DFT results

formula	space group	case	measured	theory	mean atomic volume [Å3/atom]
intermetallic Ta₄Cr	R3̄m, #166	-	-	OFR2	16
NbHfSi₂C₄	P3m1, #156	under biaxial strain of -0.75% in the (0001) plane	-	GGA-PBEsol	12
half-Heusler NiLuSb	F4̄3m, #216	under 8 GPa	NiLuSb (F-43m) at ambient pressure: volume 20.04 Å³/atom (diffraction)	r²SCAN	19
intermetallic Mo₂CuAl	I4/mmm, #139	-	-	r²SCAN	14
intermetallic NdNi₄Cd	F4̄3m, #216	-	-	MACE-MPA-0 (machine-learned potential)	15
Zn₅Se₄Te	I4̄m2, #119	under biaxial strain of +1% in the (100) plane	-	r2SCAN+D4	24
SrN2	I4/mmm	-	-	GGA-PBEsol	15
intermetallic CoNiGa₂	P4/mmm, #123	-	-	OFR2	12
HfSn2PtS8	C2/m	+1.5% biaxial strain in the (100) plane	-	HSE	23
Ga₃Al₂P₅ (gallium aluminum phosphide)	Imm2, #44	-	-	GFN1-xTB (tight binding)	22
intermetallic Pt₇Cu	Fm3̄m, #225	-	volume 14.77 Å³/atom (diffraction)	HISS	15
In₂S₃ (indium sulfide)	C2/m, #12	-	In2S3 (R-3c): volume 21.83 Å³/atom (diffraction)	r²SCAN	23
intermetallic Sr₂Au₃Pb	R3̄m, #166	-	-	optB88-vdW	26
intermetallic Ir₄Cu₃	R3, #146	under 5 GPa	-	SCAN+rVV10	13
GaAs (gallium arsenide)	P4₂/mnm, #136	-	GaAs (F-43m): volume 22.59 Å³/atom (diffraction)	GGA-PBEsol	24
Si₅C	P6̄m2, #187	-2% strain applied along the [11̄00] axis	-	GGA-PBEsol	16
intermetallic MnFeGa₂	Fm3̄m, #225	-	-	r²SCAN	14
Al₂Ga₃BAs₆	P3m1, #156	under biaxial strain of +0.8% in the (0001) plane	-	GFN1-xTB (tight binding)	22
CuLi₄NBrCl	Imm2, #44	under biaxial strain of -1% in the (010) plane	-	r²SCAN	16
intermetallic Ta₇W	Cmmm, #65	-	-	HSE	18
KBC	P6̄m2, #187	-	-	HSE	12
intermetallic K₂MgCdBi₂	P4̄m2, #115	-	-	vdW-DF-C09	32
KCuI₂ (potassium copper iodide)	I4̄2d, #122	-	-	HSE	37
intermetallic HfPd₂Mn	I4/mmm, #139	-	-	GGA-PBEsol	15
B1 ScN	-	-	volume 11.46 Å³/atom (diffraction)	r²SCAN	11
HoCo₃B₂ (holmium cobalt boride)	P6/mmm, #191	+1.5% strain applied along the [112̄0] axis	unstrained HoCo3B2 (P6/mmm): volume 10.99 Å³/atom (diffraction)	GGA-PBEsol	10
CoAuP (cobalt gold phosphide)	P4/nmm, #129	-	-	r2SCAN+rVV10	14
NbS (niobium sulfide)	P6̄m2, #187	under biaxial strain of +1% in the (101̄0) plane	unstrained NbS (P-6m2): volume 15.55 Å³/atom (diffraction)	r2SCAN+rVV10	16
IrAlF6	R-3	-	-	PET-OMat-S (machine-learned potential)	12
intermetallic SrCu	R3̄m, #166	-	-	r2SCAN+SOC	31
Mg₂Cd₂ZnS₅ (magnesium cadmium zinc sulfide)	I4̄m2, #119	-	-	r²SCAN	23
Sc₂AsPO₆	R3m, #160	-	-	DFT-LDA	14